DFT results

| Compound | Symmetry | Case | Method | Mean atomic volume [Å^3/atom] | measured |
|---|---|---|---|---|---|
| niobium rhodium germanide (NbRhGe) | #62 | - | r2SCAN | 15 | - |
| U2N2Te | I4/mmm | - | PBE | 19 | volume = 19.73 Å³/atom (diffraction) |
| dysprosium gold silicide (DyAuSi) | #187 | - | r2SCAN | 21 | - |
| yttrium beryllium arsenide (YBe3As3) | #148 | - | r2SCAN | 18 | - |
| RbKCoO3 | Ama2 | - | r²SCAN+U | 19 | - |
| cesium cobalt oxide (Cs2CoO3) | #63 | - | r2SCAN | 22 | - |
| beryllium molybdate (BeMoO4) | #20 | - | r²SCAN+U | 19 | - |
| CrVF4 | C2/m | - | r²SCAN+rVV10 | 12 | - |
| Rh2Au6Ga3 intermetallic | #71 | non-spin-polarized | r2SCAN | 16 | - |
| hafnium cobalt rhodium arsenide (Hf3CoRh2As3) | #156 | - | r2SCAN | 18 | - |
| PbInHfF7 | Cm | - | HSE06 | 17 | - |
| YZnPSe | #186 | - | r²SCAN+rVV10 | 22 | - |
| LiLa4CoO8 | C2/m | - | HSE06 | 13 | - |
| Li6MgMoO6F2 | Immm | - | r2SCAN | 9 | - |
| HfOsBe intermetallic | #62 | - | r2SCAN | 14 | - |
| barium silver bismuth telluride (Ba2Ag5BiTe6) | #12 | - | r²SCAN+rVV10 | 30 | - |
| CuMg(OH)2F2 | #43 | - | r²SCAN+rVV10 | 9 | - |
| dilithium cuprate (Li2CuO2) | #71 | - | r²SCAN+rVV10 | 10 | volume = 9.85 Å³/atom (diffraction) |
| vanadium iron boride (V2FeB7) | #166 | - | r2SCAN | 8 | - |
| Cu2GaAlS4 | I-4 | - | r²SCAN+rVV10 | 18 | - |
| Cs2Hg6S7 | P42nm | - | r²SCAN+rVV10 | 28 | volume = 27.62 Å³/atom (215 K, diffraction) |
| bismuth copper selenium oxide (BiCuOSe) | #129 | - | HSE06 | 17 | - |
| SrPtSi | P-6m2 | - | r2SCAN | 23 | - |
| Na2H2F3(HF2) | #3 | - | HSE06 | 12 | - |